We ran r2SCAN+rVV10 on Ru2PdPtO8 (Immm) and found that its electronic density of states near the Fermi level (within about 0.4 eV) is 0.572 states/eV per atom. We ran HSE12s on the Ba-Sr-La-Ca compound Ba₂SrLa₃Ca₆ (I4mm) and found that its electronic density of states near the Fermi level (within about 0.4 eV) is 1.265 states/eV per atom and its E_mix (ref. BaSr₂Ca₃ and BaLa₂Ca₃, both P4/mmm) is 12.58 meV atom⁻¹. When InAl₂AsBi₂ (P3m1) (on the lattice of InAl2AsSb2) is calculated with HSE, the lowest Γ-point phonon frequency excluding acoustic modes (imaginary reported as negative) is 23.05 cm⁻¹. We ran HSE on SnB₂TiO₆ (R3̄) and found that its lowest Γ-point phonon frequency excluding acoustic modes (imaginary reported as negative) is -89.56 cm⁻¹. When PbCdSe₂ (lead cadmium selenide) (R3m) is calculated with r²SCAN, the crystallographic density Dx is 5.911 g cm⁻³, the mean nearest-neighbour (NN) spacing is 2.750 angstrom, the lattice parameter a is 4.362 angstrom, the cell parameter along the c axis is 48.84 angstrom and the average Pb-site bond length (4 nearest neighbors) is 2.966 angstrom. In the lab, SnSSe (alloy, P-3m1) shows a band gap of 1.59 eV (nanostructure, diffuse reflectance). When SnSSe (I4₁md) is calculated with MGGAC, the calculated VBM–CBM gap is 1.54 eV. When TiSi₃C₄ (Amm2) (+0.75% uniaxial strain along [010]) is calculated with GFN1-xTB (tight binding), the volume is 11.4 Å^3/atom. When La₅TiIn₂N₂ (lanthanum titanium indium nitride) (I4/mmm) is calculated with SevenNet-0 (machine-learned potential), the ΔHf is -0.84 eV/atom.